Computed values

NbMoCN (#156) by DFT (PBEsol) → C13 161.7 GPa, C33 817.5 GPa, C44 243.6 GPa, directionally averaged bare plasma frequency 2.562 eV, ħω_p,ab 2.748 eV, free-carrier plasma energy in the c direction 2.145 eV
γ-MoC (#187), at 10 GPa by DFT (PBEsol) → C13 210.4 GPa, C33 966.9 GPa, C44 297.8 GPa, Poisson's ratio (Hill) 0.230, longitudinal wave speed cL in a polycrystal 9.283 km/s, polycrystalline shear wave velocity 5.496 km/s; vs lab value: MoC (hexagonal) at ambient pressure: Poisson's ratio 0.204
B2NP (#115) by GFN1-xTB (tight binding) → C13 137.3 GPa, C33 456.4 GPa, C44 216.5 GPa, Poisson's ratio (Hill) 0.186, empirically estimated Vickers hardness 28.93 GPa, longitudinal wave speed cL in a polycrystal 12.55 km/s
MoCo2Al (#123) by DFT (PBEsol) → C13 166.2 GPa, C33 353.1 GPa, C44 182.6 GPa, directionally averaged bare plasma frequency 4.686 eV, ħω_p,ab 4.830 eV, free-carrier plasma energy in the c direction 4.386 eV
stishovite (SiO2) by DFT (PBEsol) → C13 186.4 GPa, C33 715.4 GPa, C44 239.4 GPa, Poisson's ratio (Hill) 0.210, longitudinal wave speed cL in a polycrystal 11.63 km/s, polycrystalline shear wave velocity 7.044 km/s; vs lab value: C13 203 GPa (stishovite (rutile structure), 298 K), C33 776 GPa (stishovite (rutile structure), 298 K), C44 252 GPa (stishovite (rutile structure), 298 K), Poisson's ratio 0.217 (single crystal, Hill average of measured single-crystal constants), longitudinal speed of sound 11.7 km/s (stishovite, 298 K, isotropic average from elastic moduli), transverse speed of sound 7.36 km/s (stishovite, 298 K, isotropic average from elastic moduli)
TaMo2 (#139) by DFT (PBE) → C13 153.4 GPa, C33 402.9 GPa, C44 98.68 GPa, Poisson's ratio (Hill) 0.301, longitudinal wave speed cL in a polycrystal 5.556 km/s, polycrystalline shear wave velocity 2.964 km/s
WTaC (#160) by DFT (PBEsol) → C13 206.3 GPa, C33 517.2 GPa, C44 46.01 GPa, directionally averaged bare plasma frequency 5.587 eV, ħω_p,ab 5.707 eV, free-carrier plasma energy in the c direction 5.339 eV
AuCuSn2 (P-3m1) by DFT (PBEsol) → C13 63.75 GPa, C33 175.0 GPa, C44 43.60 GPa, Poisson's ratio (Hill) 0.345, longitudinal wave speed cL in a polycrystal 3.648 km/s, polycrystalline shear wave velocity 1.773 km/s
ZrTiC (#160) by DFT (PBEsol) → C13 72.14 GPa, C33 205.0 GPa, C44 60.48 GPa, Poisson's ratio (Hill) 0.252, longitudinal wave speed cL in a polycrystal 6.514 km/s, polycrystalline shear wave velocity 3.752 km/s
Li3As (#194) by DFT (PBEsol) → C13 2.81 GPa, C33 94.33 GPa, C44 22.12 GPa, Poisson's ratio (Hill) 0.164, longitudinal wave speed cL in a polycrystal 5.557 km/s, polycrystalline shear wave velocity 3.522 km/s
TaTiW2 (#123) by DFT (PBEsol) → C13 192.0 GPa, C33 318.8 GPa, C44 65.45 GPa, directionally averaged bare plasma frequency 8.052 eV, ħω_p,ab 7.959 eV, free-carrier plasma energy in the c direction 8.236 eV
α-MoB2 (#191), at 10 GPa by DFT (PBEsol) → C13 284.7 GPa, C33 451.3 GPa, C44 187.8 GPa, Poisson's ratio (Hill) 0.281, longitudinal wave speed cL in a polycrystal 8.842 km/s, polycrystalline shear wave velocity 4.878 km/s